Calculated properties

CrW3Sb8 in P422 / SCAN (remark: not the ground state; doubtful: it includes the strain energy of another functional's geometry) / formation energy per atom: 0.29 eV atom⁻¹
Mg2EuAs2 in P-3m1, -1.5% biaxial (0001) strain at constant perpendicular cell length / HSE06 / maximum site-projected spin moment: 6.963 μ_B / strain energy: 4.926 meV/atom / average in-plane normal stress (+ tensile, − compressive): -2.205 GPa
Zn3Al in Pm-3m / r2SCAN / total EPC strength λ: 0.511 / electronic mean free path ℓ at 300 K: 13.91 nm
L12 VNi3 / r2SCAN+rVV10 / atomic volume: 10.9 Å^3/atom [expt.: VNi3 (I4/mmm): volume = 11.14 Å³/atom (diffraction)]
ordered BaGe0.5Si0.5N2 in I-4 / r2SCAN / calculated smallest direct gap: 3.035 eV
Pb5Si3 in Cm / r2SCAN / density of states within about 0.2 eV of the Fermi energy: 0.147 states/eV per atom
YWN3 in R3c, -1% uniaxial deformation along [11-20] / r2SCAN / ε_s: 68.8
Ga2SbS4 in I4/m, +2.4% biaxial strain in the (001) plane / MACE-MPA-0 (machine-learned potential) / atomic volume: 26.7 Å^3/atom
Au3Ag2 in C2/m, at 4 GPa / MACE-MPA-0 (machine-learned potential) / lowest q = 0 optical phonon frequency ν_opt (minus sign if imaginary): 62.44 1/cm
ordered In0.5Al0.5P in P3m1, (0001)-plane biaxial strain: +3% / r2SCAN / calculated VBM–CBM gap: 1.72 eV [expt.: In0.5Al0.5P (alloy, F-43m): smallest direct gap = 2.69 eV (film, 5 K)]
Ca2Cu3Sb in R-3m / r2SCAN+D3(BJ) / formation energy per atom: -0.27 eV atom⁻¹
CaZn2As2 in P-3m1, -2% biaxial strain in the (0001) plane / r2SCAN / directional harmonic mean hole mass ⟨1/m_h*⟩⁻¹: 0.187 mₑ
La2ZnPdO6 in R-3 / HSE06 / calculated VBM–CBM gap: 3.17 eV
ordered InP0.6As0.2Sb0.2 in Cm, +2.25% biaxial (001) strain at constant perpendicular cell length / PET-MAD-S 1.6 (machine-learned potential) / lowest q = 0 optical phonon frequency ν_opt (minus sign if imaginary): 46.60 1/cm
Ga2GeSe in I-42d, at 2 GPa / PBEsol (remark: without LO-TO splitting) / highest phonon wavenumber at q = 0 (without LO–TO splitting): 300 1/cm
Ga4Al2As3P3 in P3m1 / PBEsol / v_t (polycrystal): 3.273 km/s / Debye temperature from elastic constants: 389.7 K